| formula | symmetry | system | method | remark | result | lab value |
|---|---|---|---|---|---|---|
| hexagonal ThAg<sub>2</sub> | P6/mmm, #191 | (10-11) face | DFT (PBE) | - | work function 3.56 eV | - |
| rhombohedral SrCd<sub>2</sub>Br<sub>6</sub> | R-3, #148 | - | rev-vdW-DF2 | - | volume 31.4 Å³ per atom | - |
| tetragonal BaCo<sub>2</sub>Ge<sub>2</sub> | I4/mmm, #139 | (001) face, non-spin-polarized | DFT (r2SCAN) | - | work function 1.50 eV | - |
| Li7AlTa2O10 | P-1 | - | DFT (r2SCAN) | - | formation energy -2.75 eV per atom | - |
| tetragonal SrNi<sub>2</sub>Sb<sub>2</sub> | I4/mmm, #139 | - | r²SCAN+rVV10 | - | magnetic moment 0.00 μB per atom | - |
| tetragonal ErMn<sub>2</sub>Ge<sub>2</sub> | I4/mmm, #139 | (001) face | RPBE | - | adsorption energy of H by RPBE -0.28 eV; adsorption energy of N by RPBE -0.33 eV; adsorption energy of H less that of N by RPBE 0.05 eV | - |
| TiC metal gate on 1.8 nm HfO<sub>2</sub> over a 0.7 nm SiO<sub>2</sub> interfacial layer (vacant sites: 3 in the O plane, 4 in the contact plane) | - | - | Our DFT code (r²SCAN) | - | threshold voltage 0.841 V; log10 of the gate leakage -8.64 A/cm²; channel charge 0.00364 10¹²/cm²; effective work function 5.05 eV | - |
| monoclinic OsPS | P2<sub>1</sub>/c, #14 | - | DFT (r2SCAN) | - | shear modulus 146 GPa; Young's modulus 353 GPa | - |
| AlN with 3% GaN, doped with 10^15.8 cm⁻³ Mg, grown at 1100 °C with anion share 1 | - | - | HSE (33% exact exchange) | - | acceptor level 0.895 eV | - |
| chalcopyrite beryllium silicon nitride | I-42d, #122 | - | hybrid DFT (HSE06) | - | calculated least direct gap 4.87 eV | - |
| rhombohedral Zr<sub>2</sub>Sn<sub>2</sub>S<sub>7</sub> | R-3m, #166 | - | r²SCAN+rVV10 | - | volume 23.0 Å³ per atom | - |
| 4H-SiC, doped with 10^17.5 cm⁻³ Al and 10^17.2 cm⁻³ Sn, grown at 1950 °C with anion share 1 and 10^−1 bar of hydrogen | - | - | VASP (PBEsol with hybrid band edges) | hydrogen from H2 or its compound with the anion, whichever gives it the lower chemical potential; in holes, at the solubility limit | log10 of the doping limit per cm³ 17.60 | - |
| orthorhombic LuTi<sub>2</sub>Si | Cmcm, #63 | - | DFT (r2SCAN) | - | largest atomic moment 0.06 μB; magnetisation 0.03 T; size of the spin polarisation at Fermi level 31 %; lead of parallel spins over the best other order 2 meV per magnetic atom | - |
| HfO2: the (−111) surface of monoclinic HfO2 with 1 O and 4 H added, structure 6d732a | - | - | Our DFT code (PBEsol) | - | energy from the start -2.40 eV | - |
| orthorhombic iron diantimonide (FeSb<sub>2</sub>) | Pnnm, #58 | (001) face | RPBE | - | adsorption energy of C by RPBE 3.28 eV; adsorption energy of O by RPBE 0.25 eV; adsorption energy of C less that of O by RPBE 3.03 eV | - |
| 4H-SiC sample with 10^20.7 aluminum impurity atoms per cubic centimeter, grown at an anion share of 1 and a temperature of 2200 °C | - | - | HSE06 with charged-cell correction | - | acceptor level 0.213 eV | - |
| Ir2AlSi | I4/mmm | - | DFT (r2SCAN) | - | density 13.70 g/cm³; cohesive energy 6.23 eV/atom; states at Fermi level 0.599 per eV per atom | - |
| H-Si(O)(O)-Si-CCH surface dimer at ε = −0.5% | - | - | DFT (PBE) | - | strain and crowding energy 0.95 eV per dimer; ionisation energy 4.13 eV | - |
| L12 Pt<sub>3</sub>Ga | Pm-3m, #221 | - | DFT (PBE) | - | formation energy -0.43 eV per atom | formation enthalpy -165 kJ/mol (powder, direct synthesis calorimetry at 1373 K) |
| trigonal Ac<sub>2</sub>TeO<sub>6</sub> | P321, #150 | - | DFT (r2SCAN) | - | formation energy -2.71 eV per atom | - |
| L12 CuAu<sub>3</sub> | - | (111) face | DFT (PBE) | - | work function 5.06 eV | - |
| orthorhombic Ac<sub>2</sub>Pd<sub>2</sub>Hg | Cmmm, #65 | - | r²SCAN+rVV10 | - | formation energy -0.80 eV per atom | - |
| cadmium-doped InSe containing 20 mol% GaSe, with a dopant concentration of 10^17 cm⁻³, grown at 325 °C and anion share 0.6 | - | - | Our DFT code (r²SCAN) | - | log10 of the holes per cm³ 16.91; log10 of the compensating charge per cm³ 14.04; supersaturation 0.180 eV | - |
| Pt/Co<sub>3</sub>/Cu<sub>1</sub> (ε = −2%) | - | - | DFT (PBEsol) | - | strain energy of magnet and cap 2.13 J/m² | - |
| MgO: MgO with 2 B and 1 C added, and 1 Mg removed, in charge state −2, structure 378950 | - | - | Our DFT code (PBEsol) | - | energy from the start -0.20 eV | - |
| hexagonal actinium nitride (AcN) | P6<sub>3</sub>mc, #186 | - | r²SCAN+rVV10 | - | formation energy -1.33 eV per atom | - |
| ZnSc<sub>2</sub>O<sub>4</sub> spinel | - | - | DFT (r2SCAN) | - | density 4.38 g/cm³; energy above competing phases 41 meV/atom; cohesive energy 6.17 eV/atom | - |
| C11H9O10 | R-3 | - | DFT (r2SCAN) | - | formation energy -0.74 eV per atom | - |
| Sn dopant in Al<sub>29</sub>Ga<sub>19</sub>N<sub>48</sub> | - | - | HSE (32% exact exchange) with Kumagai-Oba charge correction | - | (+/−) depth 0.410 eV; correlation energy U -0.278 eV; optical ionisation energy 1.89 eV | - |
| stack of Pd<sub>3</sub>Au on gold on palladium (111) at 0 °C under a strain of −2% | - | - | VASP (RPBE) | - | d-band centre -1.47 eV; lowest exchange energy with the second layer -0.23 eV; CO adsorption energy -1.44 eV; CO coverage 0.50 ML | - |
| tetragonal lutetium tantalate (LuTaO<sub>4</sub>) | I4<sub>1</sub>/a, #88 | - | DFT (r2SCAN) | - | magnetic moment 0.00 μB per atom | - |
| BaSnI | R-3m | - | the learned potential PET-MAD, at its own relaxed structure and not DFT's | - | volume in a learned potential, at its own relaxed structure 43.42 Å³ per atom; formation energy in a learned potential, at its own relaxed structures -1.355 eV per atom; energy above rivals in a learned potential, at its own relaxed structures 60 meV per atom | - |